When TiCo2Ni (space group P4/mmm) (-0.8% biaxial strain in the (100) plane) is calculated with EAM (force field), the energy relative to the unstrained cell is 0.677 meV/atom and the mean in-plane stress, positive in tension is -1.122 GPa.
We ran DFT-PBE on Cd2SeS (space group Pmn2_1) (+1.5% isotropic strain within the (001) plane) and found that its hole mass (harmonic mean over directions) is 0.214 m_e, its energy relative to the unstrained cell is 1.492 meV/atom and its mean in-plane stress, positive in tension is 0.637 GPa.
When MoC (space group P63/mmc) is calculated with revTPSS (remark: doubtful: the average over energy may be far from the value at the Fermi level itself, and can even change the other way), the density of states within about 0.4 eV of the Fermi level is 0.355 states/eV per atom.
When Ga5AlN6 (space group Cm) (+3% isotropic strain within the (100) plane) is calculated with DFT-PBE, the longest distance from Al to its first shell of neighbours is 1.957 Å and the strain normal to the (100) plane is -1.643 %.
Experiment gives Si0.5Ge0.5 (diamond-type random alloy, Fd-3m) a highest zone-centre phonon of 490 cm⁻¹ (film, 300 K, Raman scattering). We ran DFT-PBE on SiGe (space group Imm2) (-2% isotropic strain within the (001) plane) (remark: without LO-TO splitting) and found that its highest zone-center phonon frequency is 482 cm⁻¹.
We ran DFT-r2SCAN on SnC (space group R-3m) and found that its computed band gap is 0.00 eV.
We ran DFT-PBEsol on PbRe2O6 (space group R-3m) (+2.4% uniaxial strain along [0001]) (remark: doubtful) and found that its density of states within about 0.4 eV of the Fermi level is 0.412 states/eV per atom.
In the lab, HgS (phase not stated) shows a density of 7.73 g/cm³. We ran DFT-PBE on HgS (space group P63mc) and found that its density is 7.131 g/cm³, its mean distance to the nearest neighbour is 2.599 Å, its lattice constant a is 4.248 Å, its lattice constant c is 13.87 Å and its mean distance from the Hg site to its 4 nearest neighbours is 2.601 Å.
In experiments on BiFeO3 (R3c), the ordered moment is 3.8 μB (for Fe, approximate). When BiFeO3 (space group R3m) is calculated with LAK, the density of states within about 0.2 eV of the Fermi level is 0.132 states/eV per atom, the spin polarisation near the Fermi level is -11.62 % and the largest spin moment on one atom is 4.209 μB.
When CaOsO2S (space group P4/mmm) is calculated with SCAN, the density of states within about 0.2 eV of the Fermi level is 0.414 states/eV per atom.
We ran DFT-PBE on W2TeO9 (space group Cmmm) (+4.5% shear strain between [001] and [010]) and found that its mean distance to the nearest neighbour is 1.917 Å, its shortest distance from W to its first shell of neighbours is 1.915 Å and its longest distance from W to its first shell of neighbours is 1.920 Å.
When CdZn5O6 (space group Pmm2) (+2.4% isotropic strain within the (001) plane) is calculated with DFT-PBE, the lattice constant a is 3.400 Å, the lattice constant b is 10.29 Å, the lattice constant c is 4.518 Å, the density is 5.623 g/cm³, the mean distance to the nearest neighbour is 2.028 Å and the shortest distance from Zn to its first shell of neighbours is 1.998 Å.
Measurements on CaC2 (C2/c) find a density of 2.17 g/cm³ (II, X-ray density) and a = 6.6, b = 4.19, c = 7.31 Å (83 K, on the paper's own axes). When monoclinic CaC2-II is calculated with DFT-PBEsol, the density is 2.274 g/cm³, the mean distance to the nearest neighbour is 1.687 Å, the lattice constant a is 6.530 Å, the lattice constant b is 4.086 Å, the lattice constant c is 7.300 Å and the β of the conventional cell is 106.0 °.
In the lab, unstrained Mg3As2 (Pn-3m) shows a volume of 22.70 Å³/atom (diffraction). We ran DFT-PBEsol on Mg3As2 (space group Pn-3m) (+2.4% biaxial strain in the (001) plane) and found that its volume is 24.1 Å³ per atom.
We ran PBE+D3(BJ) on WSnS2Se2 (space group P-6m2) and found that its density is 6.997 g/cm³, its mean distance to the nearest neighbour is 2.610 Å, its lattice constant a is 3.307 Å, its lattice constant c is 13.14 Å and its mean distance from the Sn site to its 6 nearest neighbours is 2.777 Å.
When a sheet of Sc2SeTe2 (+1.2% uniaxial strain in its plane, at right angles to a shortest lattice vector) is calculated with DFT-HSE06, the computed band gap is 1.32 eV.